DFT results

Within hybrid DFT (HSE06), potassium metatitanate (K2TiO3) [No. 63] is found to have a theoretical energy gap of 5.18 eV.
RbKAgO(NO3) [Pca21] (no spin) was studied in DFT (r2SCAN), where its theoretical energy gap equals 0.99 eV.
Within hybrid DFT (HSE06), Rh2TeO6 [P-31m] is found to have a theoretical energy gap of 2.96 eV.
Cr2RuS5 [No. 2] was studied in r²SCAN+rVV10, where its theoretical energy gap equals 0.44 eV.
Within hybrid DFT (HSE06), Li4NbO5 [No. 2] is found to have a theoretical energy gap of 2.29 eV.
VSnAs2 [No. 2] was studied in r²SCAN+rVV10, where its theoretical energy gap equals 0.00 eV.
Within hybrid DFT (HSE06), Sr2ScRuO6 [P21/c] is found to have a theoretical energy gap of 2.05 eV.
MgCrAs [P4/nmm] was studied in r²SCAN+rVV10, where its theoretical energy gap equals 0.00 eV.
Pt2TiO6 [No. 65] was studied in hybrid DFT (HSE06), where its theoretical energy gap equals 1.00 eV.
(N3S4)(NO3) [No. 14] was studied in rev-vdW-DF2, where its theoretical energy gap equals 1.52 eV.
Ag2SeO3 [P21/c] was studied in hybrid DFT (HSE06), where its theoretical energy gap equals 3.44 eV. In experiments on Ag2SeO3 (P21/c), the band gap is 3.72 eV (powder, diffuse reflectance).
Within r²SCAN+rVV10, FeBSe3 [No. 25] is found to have a theoretical energy gap of 0.00 eV.
Within hybrid DFT (HSE06), Ti2AlN [No. 194] is found to have a theoretical energy gap of 0.00 eV. Measurements on it find a band gap of 0 eV (MAX phase, a metal, no gap).
Within hybrid DFT (HSE06), CsTl2Fe3O6 [No. 150] is found to have a theoretical energy gap of 3.36 eV.
Within HSE06+D3, cadmium(II) telluride (CdTe) [No. 55] is found to have a theoretical energy gap of 1.70 eV. As measured, CdTe (cubic, F-43m) has a band gap of 1.45 eV.
Fe3Pd [No. 225] was studied in DFT (r2SCAN), where its theoretical energy gap equals 0.00 eV.